Calculated properties

[r2SCAN] TaNi6Sn intermetallic in #123: a = 3.665 Å, lattice parameter c = 7.313 Å, calculated density = 11.02 g/cc, average nearest-neighbor distance ⟨dNN⟩ = 2.555 Å, shortest bond length from Sn to its first coordination sphere = 2.592 Å, distance from tin to the furthest atom in its first coordination sphere = 2.636 Å
[r2SCAN] CoNiGe2 (cobalt nickel germanide) in #26: a = 3.393 Å, unit-cell edge length b = 5.903 Å, lattice parameter c = 5.224 Å, calculated density = 8.343 g/cc, average nearest-neighbor distance ⟨dNN⟩ = 2.318 Å
[r2SCAN] CsInW2O8 (cesium indium tungsten oxide) in #164: a = 5.901 Å, lattice parameter c = 8.116 Å, calculated density = 5.044 g/cc, average nearest-neighbor distance ⟨dNN⟩ = 1.922 Å
[r2SCAN] ZrPt8 intermetallic in #139: a = 8.442 Å, lattice parameter c = 3.970 Å, calculated density = 19.39 g/cc, average nearest-neighbor distance ⟨dNN⟩ = 2.795 Å, average distance between Pt and its 12 nearest neighbours = 2.814 Å [observed: a = 8.413, c = 3.955 Å (polycrystal, X-ray diffraction at room temperature)]
[HSE06] Sr2AgAuO4 (strontium silver gold oxide) in #12: a = 7.048 Å, unit-cell edge length b = 9.853 Å, lattice parameter c = 3.609 Å, calculated density = 7.211 g/cc, average nearest-neighbor distance ⟨dNN⟩ = 2.146 Å, angle β between the conventional lattice vectors a and c = 90.75 °
[PBEsol] Ga4AsSb3 in I-42m: a = 6.005 Å, lattice parameter c = 11.99 Å, calculated density = 5.524 g/cc, average nearest-neighbor distance ⟨dNN⟩ = 2.540 Å
[r2SCAN] Tl2PdHgCl6 (thallium palladium mercury chloride) in #12: a = 11.71 Å, unit-cell edge length b = 6.931 Å, lattice parameter c = 8.032 Å, calculated density = 5.315 g/cc, average nearest-neighbor distance ⟨dNN⟩ = 2.489 Å, angle β between the conventional lattice vectors a and c = 117.2 °
[r2SCAN] Zn2SnGeAs4 in #82: a = 5.768 Å, lattice parameter c = 11.49 Å, calculated density = 5.400 g/cc, average nearest-neighbor distance ⟨dNN⟩ = 2.472 Å
[r2SCAN] YAlO3 (yttrium aluminum oxide) in #62, -0.8% biaxial strain in the (001) plane: a = 5.283 Å, unit-cell edge length b = 7.319 Å, lattice parameter c = 5.210 Å, calculated density = 5.404 g/cc, average nearest-neighbor distance ⟨dNN⟩ = 1.966 Å, shortest bond length from Y to its first coordination sphere = 2.253 Å [observed: YAlO3 (Pnma): a = 5.32 Å (powder XRD, on the paper's own axes); unstrained YAlO3 (Pnma): density = 5.37 g/cm³ (298 K, Ce-activated)]
[r2SCAN] VO (vanadium oxide) in #166: a = 2.644 Å, lattice parameter c = 8.629 Å, calculated density = 6.386 g/cc, average nearest-neighbor distance ⟨dNN⟩ = 2.097 Å [observed: VO (Fm-3m): density = 5.758 g/cm³]
[r2SCAN] Li2MgCdBi2 intermetallic in #115: a = 4.823 Å, lattice parameter c = 6.808 Å, calculated density = 5.962 g/cc, average nearest-neighbor distance ⟨dNN⟩ = 2.945 Å, average distance between Bi and its 8 nearest neighbours = 2.952 Å
[HSE06] Tl2SiSe3 in #2, -1.6% biaxial strain in the (001) plane: a = 7.004 Å, unit-cell edge length b = 6.979 Å, lattice parameter c = 8.924 Å, calculated density = 6.076 g/cc, average nearest-neighbor distance ⟨dNN⟩ = 2.548 Å, shortest bond length from Si to its first coordination sphere = 2.232 Å [observed: Tl2SiSe3 (P-1): a = 6.875, b = 6.866, c = 8.731 Å (X-ray diffraction, on the paper's own axes); unstrained Tl2SiSe3 (triclinic, P-1): density = 6.49 g/cm³ (X-ray density)]
[r2SCAN] Pd2AuInSn intermetallic in #156: a = 4.458 Å, lattice parameter c = 5.617 Å, calculated density = 11.05 g/cc, average nearest-neighbor distance ⟨dNN⟩ = 2.694 Å
[HSE06] Ag3PS4 in #31: a = 7.753 Å, unit-cell edge length b = 6.882 Å, lattice parameter c = 6.595 Å, calculated density = 4.557 g/cc, average nearest-neighbor distance ⟨dNN⟩ = 2.239 Å [observed: a = 7.638, b = 6.853, c = 6.498 Å (single crystal, 296 K, single-crystal XRD, on the paper's own axes)]
[r2SCAN] LaZnAl intermetallic in #44: a = 4.674 Å, unit-cell edge length b = 7.768 Å, lattice parameter c = 7.604 Å, calculated density = 5.564 g/cc, average nearest-neighbor distance ⟨dNN⟩ = 2.820 Å, average distance between Al and its 3 nearest neighbours = 2.674 Å
[r2SCAN+D3(BJ)] In4Se3S in #160: a = 3.985 Å, lattice parameter c = 50.14 Å, calculated density = 5.261 g/cc, average nearest-neighbor distance ⟨dNN⟩ = 2.613 Å, shortest bond length from S to its first coordination sphere = 2.550 Å, distance from sulfur to the furthest atom in its first coordination sphere = 2.550 Å
[r2SCAN] Li2Hg2PSb in R3m, -1.5% uniaxial strain along [1-100]: a = 4.492 Å, lattice parameter c = 22.28 Å, calculated density = 7.189 g/cc, average nearest-neighbor distance ⟨dNN⟩ = 2.669 Å, shortest bond length from Hg to its first coordination sphere = 2.616 Å, distance from mercury to the furthest atom in its first coordination sphere = 3.144 Å
[HSE06] Ba2TlSbO6 in #87, at 4 GPa: a = 5.847 Å, lattice parameter c = 8.409 Å, calculated density = 8.051 g/cc, average nearest-neighbor distance ⟨dNN⟩ = 2.153 Å, shortest bond length from O to its first coordination sphere = 1.974 Å, distance from oxygen to the furthest atom in its first coordination sphere = 2.200 Å
[r2SCAN+rVV10] Mo4S3Se2Te3 in #156: a = 3.336 Å, lattice parameter c = 26.59 Å, calculated density = 6.615 g/cc, average nearest-neighbor distance ⟨dNN⟩ = 2.546 Å
[r2SCAN] VB2 (vanadium boride) in #166: a = 2.932 Å, lattice parameter c = 20.02 Å, calculated density = 4.851 g/cc, average nearest-neighbor distance ⟨dNN⟩ = 1.872 Å, shortest bond length from B to its first coordination sphere = 1.694 Å, distance from boron to the furthest atom in its first coordination sphere = 1.790 Å [observed: VB2 (hexagonal, P6/mmm): density = 5.1 g/cm³ (X-ray)]
[r2SCAN] Cu2GeS2Te in #44, -1% uniaxial strain along [010]: a = 3.938 Å, unit-cell edge length b = 11.35 Å, lattice parameter c = 5.575 Å, calculated density = 5.218 g/cc, average nearest-neighbor distance ⟨dNN⟩ = 2.318 Å, shortest bond length from Te to its first coordination sphere = 2.602 Å
[r2SCAN] Co3Ni intermetallic in #221, at 4.5 GPa: a = 3.475 Å, calculated density = 9.317 g/cc, average nearest-neighbor distance ⟨dNN⟩ = 2.457 Å, shortest bond length from Co to its first coordination sphere = 2.457 Å, distance from cobalt to the furthest atom in its first coordination sphere = 2.457 Å, volume change = -1.919 %
[r2SCAN] Zn4S2SeTe in #121: a = 5.647 Å, lattice parameter c = 11.26 Å, calculated density = 4.924 g/cc, average nearest-neighbor distance ⟨dNN⟩ = 2.410 Å
[r2SCAN] Ta7Mo intermetallic in #65, -1.6% biaxial strain in the (010) plane: a = 6.477 Å, unit-cell edge length b = 13.39 Å, lattice parameter c = 3.221 Å, calculated density = 16.20 g/cc, average nearest-neighbor distance ⟨dNN⟩ = 2.804 Å, shortest bond length from Mo to its first coordination sphere = 2.779 Å
[HSE06] LiO (lithium oxide) in #136, at 20 GPa: a = 4.015 Å, lattice parameter c = 3.571 Å, calculated density = 2.646 g/cc, average nearest-neighbor distance ⟨dNN⟩ = 1.653 Å, shortest bond length from O to its first coordination sphere = 1.484 Å, distance from oxygen to the furthest atom in its first coordination sphere = 1.484 Å [observed: LiO (P63/mmc) at ambient pressure: density = 2.3 g/cm³]
[HSE06] HgPbS2 (mercury lead sulfide) in #115, at 0.5 GPa: a = 4.384 Å, lattice parameter c = 6.308 Å, calculated density = 6.463 g/cc, average nearest-neighbor distance ⟨dNN⟩ = 2.643 Å, shortest bond length from S to its first coordination sphere = 2.581 Å, distance from sulfur to the furthest atom in its first coordination sphere = 2.832 Å
[r2SCAN] CaF2-type NiSi2: a = 5.384 Å, calculated density = 4.889 g/cc, average nearest-neighbor distance ⟨dNN⟩ = 2.331 Å, shortest bond length from Ni to its first coordination sphere = 2.331 Å, distance from nickel to the furthest atom in its first coordination sphere = 2.331 Å [observed: a = 5.406 Å (cubic), density = 4.84 g/cm³ (C1 (CaF2 type))]
[PBEsol] ScInGa2N4 (scandium indium gallium nitride) in #166, +1.2% biaxial strain in the (0001) plane: a = 3.158 Å, lattice parameter c = 30.06 Å, calculated density = 6.816 g/cc, average nearest-neighbor distance ⟨dNN⟩ = 2.189 Å, shortest bond length from Sc to its first coordination sphere = 2.216 Å, distance from scandium to the furthest atom in its first coordination sphere = 2.216 Å
[HSE06] Y3GaO6 in Cmc21, at 8 GPa: a = 8.681 Å, unit-cell edge length b = 10.88 Å, lattice parameter c = 5.325 Å, calculated density = 5.708 g/cc, average nearest-neighbor distance ⟨dNN⟩ = 2.004 Å, shortest bond length from Ga to its first coordination sphere = 1.812 Å [observed: Y3GaO6 (Cmc21): a = 8.843, b = 11.098, c = 5.398 Å (powder, 295 K, X-ray diffraction, on the paper's own axes)]
[HSE06] Ga4AsPSb2 in #82: a = 5.859 Å, lattice parameter c = 11.65 Å, calculated density = 5.216 g/cc, average nearest-neighbor distance ⟨dNN⟩ = 2.465 Å, shortest bond length from Ga to its first coordination sphere = 2.394 Å, distance from gallium to the furthest atom in its first coordination sphere = 2.647 Å
[HSE06+D3] W2S3Te in #6: a = 5.556 Å, unit-cell edge length b = 3.230 Å, lattice parameter c = 6.876 Å, calculated density = 8.245 g/cc, average nearest-neighbor distance ⟨dNN⟩ = 2.440 Å, average distance between Te and its 3 nearest neighbours = 2.694 Å
[HSE06] Mg4HgS2Se3 in #160: a = 4.163 Å, lattice parameter c = 50.90 Å, calculated density = 3.905 g/cc, average nearest-neighbor distance ⟨dNN⟩ = 2.516 Å, shortest bond length from Se to its first coordination sphere = 2.553 Å, distance from selenium to the furthest atom in its first coordination sphere = 2.648 Å